Simulation summary

When the thallium lithium magnesium oxide TlLiMg3O4 [Cm, monoclinic] is calculated with PBEsol, the heat of formation is -2.10 eV/atom.
We ran WC on As2Mg4O [I4/mmm, tetragonal] (remark: doubtful) and found that its direction-averaged hole mass mh (harmonic mean) is 0.357 m_0.
When the Ni-Ag compound Ni2Ag3 [R-3m, rhombohedral] is calculated with PET-OMat-S (machine-learned potential), the lowest zone-center optical phonon frequency (negative if imaginary) is 49.93 1/cm.
We ran CHGNet 0.3.0 (machine-learned potential) on wolframite-type InNbO4 (remark: without LO-TO splitting) and found that its highest optical phonon frequency at Γ is 710 1/cm. Experiment gives InNbO4 (P2/c) a highest zone-centre phonon of 817 cm⁻¹ (powder, Raman spectroscopy).
When Al2AsCuSe2 [I-4m2, tetragonal] is calculated with HSE06, the volume is 22.3 A^3/atom.
We ran r2SCAN on YAgSe2 [P2/m] and found that its volume is 26.3 A^3/atom.
We ran r2SCAN+rVV10 on SSe3SnTa [P3m1, trigonal] and found that its volume is 23.1 A^3/atom.
We ran MS-PBEl on Mo3S4Se2 [P3m1, trigonal] (on the lattice of Zr3S4Se2) and found that its density of electronic states g(E) within roughly 0.2 eV on either side of the Fermi level is 0.636 states/eV per atom, its electron spin polarization in an energy window around EF is 99.99 % and its maximum spin magnetic moment on a single atom is 1.934 μB.
We ran MACE-MPA-0 (machine-learned potential) on the tantalum tin selenide TaSnSe2 [P-6m2, hexagonal] (-0.75% uniaxial strain along [1-100]) and found that its lowest zone-center optical phonon frequency (negative if imaginary) is 26.21 1/cm.
We ran PBEsol on Bi2O2Te [I4/mmm, tetragonal] (+1.6% biaxial strain in the (001) plane) (remark: without LO-TO splitting) and found that its highest optical phonon frequency at Γ is 374 1/cm.
We ran MACE-MPA-0 (machine-learned potential) on the strontium lanthanum oxide Sr3La4O9 [R32, rhombohedral] (remark: without LO-TO splitting) and found that its highest optical phonon frequency at Γ is 571 1/cm.
When the Fe-Ru-Cd compound Fe2RuCd3 [P4/mmm, tetragonal] is calculated with r2SCAN, the density of electronic states g(E) within roughly 0.2 eV on either side of the Fermi level is 0.524 states/eV per atom, the electron spin polarization in an energy window around EF is -44.43 % and the maximum spin magnetic moment on a single atom is 2.979 μB.
When AgAl4 [R-3m] (-1% uniaxial strain along [11-20]) is calculated with r2SCAN, the volume is 16.1 A^3/atom.
When the La-Pt-Zn compound LaPtZn2 [R3m, rhombohedral] is calculated with r2SCAN, the ρλ figure of merit for basal-plane transport is 10.85 10⁻¹⁶ Ω m² and the ρ0λ along c is 26.57 10⁻¹⁶ Ω m².
We ran PBEsol on the rubidium scandium telluride RbScTe2 [P63/mmc, hexagonal] and found that its volume is 32.9 A^3/atom.
We ran TASK on KNa2LaI6 [R3] (remark: doubtful) and found that its direction-averaged hole mass mh (harmonic mean) is 4.533 m_0.
We ran HSE06 on the Ag-Cu-Bi compound AgCuBi [I4mm, tetragonal] and found that its volume is 20.1 A^3/atom.
When ZnHgS2 [P3m1] (on the lattice of ZnHgSe2) is calculated with SevenNet-l3i5+D3(BJ) (machine-learned potential) (remark: without LO-TO splitting), the highest optical phonon frequency at Γ is 262 1/cm.
When AsGaO4 [I-4, tetragonal] is calculated with PBEsol, the electron effective mass m* is 0.52 m_0.
We ran SevenNet-l3i5 (machine-learned potential) on the calcium zinc selenide Ca4ZnSe5 [I-4m2, tetragonal] and found that its volume is 33.0 A^3/atom.
We ran MACE-MPA-0 (machine-learned potential) on AlB2-type B2Nb (+3.6% shear strain between [11-20] and [0001]) and found that its lowest zone-center optical phonon frequency (negative if imaginary) is 335.2 1/cm.
We ran PET-OMAD-S+D3(BJ) (machine-learned potential) on ordered Cd0.5Zn0.5S0.75Te0.25 [R3m, rhombohedral] and found that its K0 is 63 GPa.
We ran optB88-vdW on the platinum nickel aluminum germanide Pt2Ni4AlGe5 [I4/mmm, tetragonal] (remark: doubtful: it includes the strain energy of another functional's geometry) and found that its heat of formation is -0.11 eV/atom.
We ran SCAN on the Sr-Cu-Ga compound SrCu2Ga [R-3m, rhombohedral] and found that its volume is 20.4 A^3/atom. Experimentally, SrCu2Ga (R-3m) has a volume of 20.96 Å³/atom (diffraction).
We ran LDA on the Ta-Mn-Ir-Al compound TaMnIrAl [F-43m, cubic] (remark: without LO-TO splitting) and found that its highest optical phonon frequency at Γ is 319 1/cm.
We ran r2SCAN on A15 V3Au [Pm-3n] (+1.2% biaxial strain in the (001) plane) and found that its strain energy per atom is 5.284 meV per atom and its mean in-plane stress σ∥ (positive = tensile) is 4.884 GPa.
When the Ca-Ag-In compound Ca3AgIn2 [P4/mmm, tetragonal] is calculated with MACE-MPA-0 (machine-learned potential), the K0 is 31 GPa.
We ran PET-OMAD-S (machine-learned potential) on the silver rhodium lead sulfide AgRhPbS4 [Imma, orthorhombic] and found that its VRH shear modulus G is 26.61 GPa, its modulus of elasticity (Hill average) is 71.19 GPa, its polycrystalline Poisson's ratio ν (Hill average) is 0.338, its longitudinal wave speed cL in a polycrystal is 4.157 km/s, its isotropic aggregate VS is 2.059 km/s and its Debye temperature from elastic wave velocities is 250.8 K.
When AsBi3Se3Te3 [R3m, rhombohedral] is calculated with PET-MAD-S 1.6+D3(BJ) (machine-learned potential), the volume is 30.0 A^3/atom.
We ran PBEsol on the Hf-Cu-Al compound HfCu4Al [F-43m, cubic] and found that its lowest zone-center optical phonon frequency (negative if imaginary) is 87.40 1/cm, its λe-ph is 0.358 and its electronic mean free path ℓ at 300 K is 5.346 nm.
When BaF6Te [Fm-3m, cubic] is calculated with PBEsol (remark: without LO-TO splitting), the highest optical phonon frequency at Γ is 545 1/cm.
We ran r2SCAN on stannite Cu2GeHgS4 [I-42m, tetragonal] and found that its volume is 19.9 A^3/atom. Experiment gives it a volume of 19.84 Å³/atom (diffraction).